2H-SnS2 (P-3m1, no. 164) was studied in LDA, where its calculated band gap equals 1.02 eV. Measurements on it find a band gap of 2.17 eV.
Within PBE+D2, beta-NiAl is found to have a calculated band gap of 0.00 eV. As measured, NiAl (Pm-3m) has a band gap of 0 eV (CsCl structure, metallic, no gap).
Within HSE06, ordered Ge0.75Si0.25O2 (C2/m, no. 12) (-1.6% [100] uniaxial strain) is found to have a calculated band gap of 4.37 eV.
Within HSE06, a sheet of GeBi2Te4 is found to have a calculated band gap of 1.38 eV.
Within PBEsol, ordered AlAs0.2Sb0.8 (Imm2, no. 44) is found to have a calculated band gap of 0.85 eV.
Within PBE, Ge3N4 (P31c, no. 159) (-2.4% (0001) biaxial strain, out-of-plane dimension fixed) is found to have a calculated band gap of 2.57 eV.
Zn3SSe2 (P3m1, no. 156) was studied in HSE06@PBE, where its calculated band gap equals 2.51 eV.
Within LDA, ordered WS0.5Se1.5 (P3m1, no. 156) (-3.6% (0001) biaxial strain, out-of-plane dimension fixed) is found to have a calculated band gap of 0.80 eV.
Within HSE06, Ba2Si (Fm-3m) (-0.75% biaxial strain in the (001) plane) is found to have a calculated band gap of 0.26 eV.
Within vdW-DF-cx, WSSe (P-3m1) is found to have a calculated band gap of 0.73 eV. In the lab, WSSe (P3m1) shows an optical gap of 1.84 eV (film, 1 layer, photoluminescence band centre).
Within HSEsol, a 2D form of HfSSe is found to have a calculated band gap of 1.30 eV.
Within PBEsol, Pt2Pb7Sn (Cm, no. 8) (+1% (001) biaxial strain, out-of-plane dimension fixed) is found to have a calculated band gap of 0.00 eV.